Simulation summary

- monoclinic InZnKCl6 (space group C2): PBEsol average volume per atom 28 Å^3/atom
- hexagonal RhMg2Si (space group P6_3/mmc): PBEsol bulk modulus B 101 GPa
- tetragonal AlLiO2 (space group I4_1/amd), (110) surface, film 9.6 angstroms in thickness: PBEsol+D3(BJ) calculated band gap 3.8 eV
- monoclinic NiRuGeSi (space group P2_1), (001) surface, film 13.9 angstroms in thickness: PBEsol work function 4.5 eV
- orthorhombic NiCoZr2Ge2 (space group Pmc2_1): HISS electronic density of states near the Fermi level (within about 0.4 eV) 0.352 states/eV per atom
- hexagonal Sn3Ru2Ti3 (space group P-62m), neutral antisite Sn on the Ru sublattice, 24-site supercell, all Δμ = 0 relative to the elemental phases: HSE06 (remark: doubtful: it includes the strain energy of another functional's geometry) energy of formation 2.2 eV
- trigonal GaNiTlF6 (space group P312), (11-20) surface, film 5.2 angstroms in thickness: PBEsol calculated band gap 1.0 eV
- triclinic Sc2S3 (space group P-1): HISS calculated maximum bandgap in the neighbourhood of the Fermi energy 2.751 eV, calculated HOMO-LUMO energy gap ΔEHL 2.751 eV [measured: Sc2S3 (Fddd): band gap 2.53 eV (powder, diffuse reflection spectroscopy)]
- orthorhombic ZnSc3S (space group Cmcm): PET-MAD-S 1.6 (machine-learned potential) average volume per atom 20 Å^3/atom
- Ge9Si5 (space group Cm): r²SCAN lattice parameter a 17.20 Å, lattice constant b 3.947 Å, c-axis length 9.668 Å
- rhombohedral ordered BaPd3Ga0.5Al0.5 (space group R-3): PET-OMat-S (machine-learned potential) min. optical phonon freq. at Γ (imag. as negative) 32.77 cm^-1
- Hf3Ge2 (space group P4/mbm), (101) surface, 4.9 Å film: optB88-vdW (remark: doubtful: it includes the strain energy of another functional's geometry) surface energy σ 2.1 J/m^2
- Mg2Hg5Te7 (space group Cm), neutral Mg vacancy (site 2 of 2), 42-atom cell, from the pure elements: PBEsol (remark: doubtful) energy of formation 3.4 eV
- Sr2GeTe4 (space group Ama2), Sb substituting for Te (site 3 of 3), 1 in 16: PET-OMAD-S (machine-learned potential) substitution energy E_sub 1.4 eV
- trigonal NbZnF6 (space group P312), neutral interstitial H atom, 24-site supercell, all Δμ = 0 relative to the elemental phases: r²SCAN energy of formation 0.4 eV
- HfZrCN (space group P3m1), (11-20) surface, 6.4 Å film: PBEsol surface energy σ 3.1 J/m^2